{"formula": "cubic BaTiO₃", "xc": "vdW-DF3-opt2", "length of lattice vector a [Å]": 3.990, "measured": "a = 4.012 Å (cubic perovskite, phase stable above 393 K)"}
{"formula": "euclase (BeAlSiO₄(OH))", "xc": "LAK", "length of lattice vector a [Å]": 4.638, "lattice parameter b [Å]": 14.367, "unit-cell parameter c [Å]": 4.791, "interaxial angle β [deg]": 100.33, "measured": "c = 4.633 Å (euclase, monoclinic, single crystal, 300 K, P21/a setting, single-crystal XRD, on the paper's own axes)"}
{"formula": "Cs₂CO₃", "sg": "No. 14", "xc": "rev-vdW-DF2", "length of lattice vector a [Å]": 6.096, "lattice parameter b [Å]": 10.129, "unit-cell parameter c [Å]": 8.129, "interaxial angle β [deg]": 97.62}
{"formula": "CdSc₂S₄", "sg": "No. 227", "xc": "rev-vdW-DF2", "length of lattice vector a [Å]": 10.745, "measured": "a = 10.726 Å (experimental value from ICSD)"}
{"formula": "211 MAX phase Ta₂AlC", "xc": "r2SCAN0", "length of lattice vector a [Å]": 3.070, "unit-cell parameter c [Å]": 13.847, "measured": "a = 3.07, c = 13.8 Å (MAX phase)"}
{"formula": "PtPb", "sg": "No. 194", "xc": "DFT-LDA", "length of lattice vector a [Å]": 4.257, "unit-cell parameter c [Å]": 5.440, "measured": "a = 4.25, c = 5.46 Å (NiAs type (B8))"}
{"formula": "RbBi₂", "sg": "No. 227", "xc": "revPBE+D3", "length of lattice vector a [Å]": 9.517, "measured": "a = 9.609 Å (C15)"}
{"formula": "GdC₂", "sg": "No. 139", "xc": "r2SCAN0", "length of lattice vector a [Å]": 3.731, "unit-cell parameter c [Å]": 6.254, "measured": "a = 3.718, c = 6.275 Å (diffraction)"}
{"formula": "GdRh2Si2", "sg": "I4/mmm", "xc": "PBE0", "length of lattice vector a [Å]": 4.038, "unit-cell parameter c [Å]": 9.983, "measured": "a = 4.042, c = 9.986 Å (ThCr2Si2-type tetragonal, powder X-ray diffraction)"}
{"formula": "rutile CrO2", "sg": "P42/mnm", "xc": "revPBE", "length of lattice vector a [Å]": 4.474, "unit-cell parameter c [Å]": 2.937, "measured": "a = 4.423, c = 2.918 Å (rutile, powder XRD)"}
{"formula": "Zr₂Ga", "sg": "No. 140", "xc": "r2SCAN-L", "length of lattice vector a [Å]": 6.710, "unit-cell parameter c [Å]": 5.429, "measured": "a = 6.712, c = 5.443 Å (CuAl2 type)"}
{"formula": "rhombohedral SbI3", "sg": "R-3", "xc": "r2SCAN+D4", "length of lattice vector a [Å]": 7.476, "unit-cell parameter c [Å]": 20.947, "measured": "a = 7.485, c = 20.93 Å (trigonal (red), AsI3 type, 298 K, X-ray powder diffraction)"}
{"formula": "LaOBr", "sg": "No. 129", "xc": "revPBE", "remark": "it relaxed far from the starting structure", "length of lattice vector a [Å]": 4.110, "unit-cell parameter c [Å]": 11.013, "measured": "a = 4.159 Å (PbFCl type)"}
{"formula": "FePS₃", "sg": "No. 12", "xc": "B3LYP", "remark": "it relaxed far from the starting structure", "length of lattice vector a [Å]": 6.069, "lattice parameter b [Å]": 10.540, "unit-cell parameter c [Å]": 11.362, "interaxial angle β [deg]": 102.82, "measured": "a = 5.947, b = 10.3, c = 6.722 Å (monoclinic C2/m layered, diffraction, on the paper's own axes)"}
{"formula": "CsCl-type YCu", "xc": "r2SCAN0", "length of lattice vector a [Å]": 3.480, "measured": "a = 3.476 Å (CsCl type, 298 K)"}
{"formula": "Hf₃Si₂", "sg": "No. 127", "xc": "BLYP", "length of lattice vector a [Å]": 7.091, "unit-cell parameter c [Å]": 3.733, "measured": "a = 6.988, c = 3.675 Å (X-ray diffraction)"}
{"formula": "hexagonal La₂O₂S", "sg": "No. 164", "xc": "DFT (PBE)", "length of lattice vector a [Å]": 4.064, "unit-cell parameter c [Å]": 6.967, "measured": "a = 4.04, c = 6.89 Å (Ce2O2S type)"}
{"formula": "NdIr₂", "sg": "No. 227", "xc": "vdW-DF2", "length of lattice vector a [Å]": 7.910, "measured": "a = 7.605 Å (C15 Cu2Mg type)"}
{"formula": "LaNiC₂", "sg": "No. 38", "xc": "PBE+D3", "length of lattice vector a [Å]": 3.950, "lattice parameter b [Å]": 4.540, "unit-cell parameter c [Å]": 6.084, "measured": "a = 3.957, b = 4.561, c = 6.199 Å (orthorhombic CeNiC2 type, 300 K, neutron powder diffraction, on the paper's own axes)"}
{"formula": "GdAl₂", "sg": "No. 227", "xc": "r2SCAN+rVV10", "length of lattice vector a [Å]": 7.868, "measured": "a = 7.903 Å (MgCu2 type (C15), X-ray diffraction)"}
{"formula": "MnPS₃", "sg": "No. 12", "xc": "RPBE", "remark": "it relaxed far from the starting structure", "length of lattice vector a [Å]": 6.153, "lattice parameter b [Å]": 10.656, "unit-cell parameter c [Å]": 8.561, "interaxial angle β [deg]": 105.22, "measured": "a = 6.083, b = 10.534, c = 6.801 Å (powder XRD refinement, on the paper's own axes)"}
{"formula": "claudetite I (As₂O₃)", "xc": "r2SCAN+rVV10", "length of lattice vector a [Å]": 4.525, "lattice parameter b [Å]": 12.846, "unit-cell parameter c [Å]": 6.680, "interaxial angle β [deg]": 127.92, "measured": "a = 4.546, b = 13.001 Å (X-ray diffraction, on the paper's own axes)"}
{"formula": "spinel ZnCr2S4", "sg": "Fd-3m", "xc": "rev-vdW-DF2", "length of lattice vector a [Å]": 9.952, "measured": "a = 9.988 Å (spinel)"}
{"formula": "infinite-layer LaNiO₂", "xc": "r2SCANh", "length of lattice vector a [Å]": 3.960, "unit-cell parameter c [Å]": 3.345, "measured": "a = 3.958, c = 3.363 Å (infinite-layer tetragonal, 300 K, powder XRD)"}
{"formula": "PtS", "sg": "No. 131", "xc": "PBE0", "length of lattice vector a [Å]": 3.508, "unit-cell parameter c [Å]": 6.059, "measured": "a = 3.47, c = 6.11 Å (X-ray powder diffraction)"}
{"formula": "TaCl₃", "sg": "No. 12", "xc": "r2SCAN meta-GGA", "length of lattice vector a [Å]": 6.202, "lattice parameter b [Å]": 9.874, "unit-cell parameter c [Å]": 6.625, "interaxial angle β [deg]": 105.71}
{"formula": "K₂O₂", "sg": "No. 64", "xc": "rev-vdW-DF2", "length of lattice vector a [Å]": 6.732, "lattice parameter b [Å]": 6.963, "unit-cell parameter c [Å]": 6.436, "measured": "a = 6.736, b = 7.001, c = 6.479 Å (diffraction, on the paper's own axes)"}
{"formula": "ZnCo₂O₄", "sg": "No. 227", "xc": "revTPSS", "length of lattice vector a [Å]": 8.097, "measured": "a = 8.047 Å (spinel)"}
{"formula": "crednerite (CuMnO₂)", "xc": "PBE+D3", "length of lattice vector a [Å]": 5.570, "lattice parameter b [Å]": 2.862, "unit-cell parameter c [Å]": 5.906, "interaxial angle β [deg]": 103.47, "measured": "a = 5.592, b = 2.883, c = 5.892 Å (on the paper's own axes)"}
{"formula": "CaMgSi₂O₆ diopside", "xc": "PBE+D3", "length of lattice vector a [Å]": 9.784, "lattice parameter b [Å]": 8.915, "unit-cell parameter c [Å]": 5.271, "interaxial angle β [deg]": 105.84, "measured": "a = 9.747, b = 8.932, c = 5.249 Å (powder XRD, on the paper's own axes)"}
{"formula": "Cr3Si-type Mo₃Al", "xc": "r2SCAN+D3", "length of lattice vector a [Å]": 4.923, "measured": "a = 4.95 Å (A15)"}
{"formula": "HgIn2Se4", "sg": "I-4", "xc": "r2SCAN+D4", "length of lattice vector a [Å]": 5.902, "unit-cell parameter c [Å]": 11.603, "measured": "a = 5.76, c = 11.8 Å"}